crystal, symmetry, system, measured, functional, remark, result
Li2AlInSeS3, P1, -, -, r2SCAN+D4, doubtful: it includes the strain energy of another functional's geometry, E_form -1.3 eV/atom
Mg5SSe4, I4/mmm, -, -, LDA, -, mean high-frequency relative permittivity 6.510; orientationally averaged refractive index in the long-wavelength limit 2.551; birefringence Δn (ne − no) -0.005
Cu3Au-type Pt3Mg, -, -, -, HSE06, -, lowest optical phonon frequency at Γ (imaginary shown as negative) 120.7 cm⁻¹
WZ aluminum arsenide, -, -3.6% axial strain in the [0001] direction, unstrained AlAs (F-43m): volume 22.67 Å³/atom (diffraction), PET-OMat-S (machine-learned potential), -, atomic volume 23 Å^3/atom
AgCuZnSiTeSe3, P1, -, -, HSE06, -, highest Gamma-point phonon wavenumber of the calculated cell 391.1 cm⁻¹; mixing enthalpy with respect to I-4 AgCuZnSiSe4 and I-4 AgCuZnSiTe4 11.02 meV atom⁻¹
Cs3AgBr4, Pm-3m, -, -, LDA, -, shear modulus (VRH average) 6.97 GPa; Young's modulus (Voigt–Reuss–Hill average) 18.77 GPa; highest Gamma-point phonon wavenumber of the calculated cell 122.3 cm⁻¹; Hill-averaged Poisson ratio 0.347; longitudinal acoustic velocity (polycrystalline average) 2.584 km s⁻¹; transverse acoustic velocity vT in polycrystalline form 1.251 km s⁻¹
Pb5Se4Te, R3m, -, -, PBEsol, doubtful, mean high-frequency relative permittivity 8.516; orientationally averaged refractive index in the long-wavelength limit 2.918
nickel(II) orthosilicate (Ni2SiO4), Fd-3m, +1.6% isotropic strain within the (110) plane, -, HSE06, -, calculated energy band gap 4.5 eV
La2AsSe, R-3m, -, -, vdW-DF3-opt1, doubtful: it includes the strain energy of another functional's geometry, E_form -1.9 eV/atom
MgHfPd2, Cmmm, -, -, r2SCAN+rVV10, -, atomic volume 17 Å^3/atom
Rb2CdZrO4, I-4, -, -, optB86b-vdW, -, reciprocal of the direction-averaged inverse hole effective mass 3.146 m0
Sr2Rh, Fm-3m, -, -, optPBE-vdW, without LO-TO splitting, highest optical phonon frequency at Γ 126 cm⁻¹